PET-OMat-S (machine-learned potential) predicts that rhombohedral In₅Cl₉ [R3̄c, No. 167] (pressure: 6 GPa) has a cell volume per atom of 23.6 Å³ per atom. In experiments on In5Cl9 (R-3c) at ambient pressure, the volume is 28.01 Å³/atom (diffraction).
optB88-vdW predicts that trigonal ordered In₀.₇₅Ga₀.₂₅Se₀.₇₅S₀.₂₅ [P3m1, No. 156] (remark: doubtful: it includes the strain energy of another functional's geometry) has a heat of formation of -0.57 eV atom⁻¹.
PET-OMat-S (machine-learned potential) gives orthorhombic Pb₄Ti₂Sb₂O₁₃ [Imm2, No. 44] (under biaxial strain of +0.75% in the (100) plane) an elastic strain energy of 1.152 meV atom⁻¹ and a half-trace of the in-plane stress tensor (compression negative) of 1.719 GPa.
LDA predicts that cubic strontium titanium oxide [Pm3̄m, No. 221] (under uniaxial strain of -0.8% in the [110] direction) has a theoretical Eg of 1.78 eV. As measured, unstrained SrTiO3 (Pm-3m) has a band gap of 3.22 eV (ellipsometry).
PBEsol predicts that tetragonal Nb₂CrFe [P4/mmm, No. 123] (remark: doubtful) has a largest local spin magnetic moment μ_spin of 0.554 μ_B.
MACE-MPA-0 (machine-learned potential) predicts that MoAg [P4/nmm] (remark: without LO-TO splitting) has a highest phonon wavenumber at q = 0 (without LO–TO splitting) of 140 cm⁻¹.
PBEsol gives TaNiSi [F-43m] a near-Fermi-level density of states (DOS, window half-width ≈ 0.2 eV) of 0.715 states/eV per atom and an avg. Fermi velocity vF of 3.878 10⁵ m/s.
LDA predicts that tetragonal magnesium metastannate [P4mm, No. 99] has a conduction-band effective mass of 0.21 m0.